Computed values

Calculations on chromium silicon telluride [R-3] ([1-100] axis strained uniaxially by +2.4%) with r2SCAN+D3(BJ) yield a net spin moment of 0.60 μB/atom. When unstrained CrSiTe3 (layered van der Waals honeycomb, R-3) is measured, the saturation moment per atom is 0.6 μB (single crystal, 2 K, isothermal magnetization).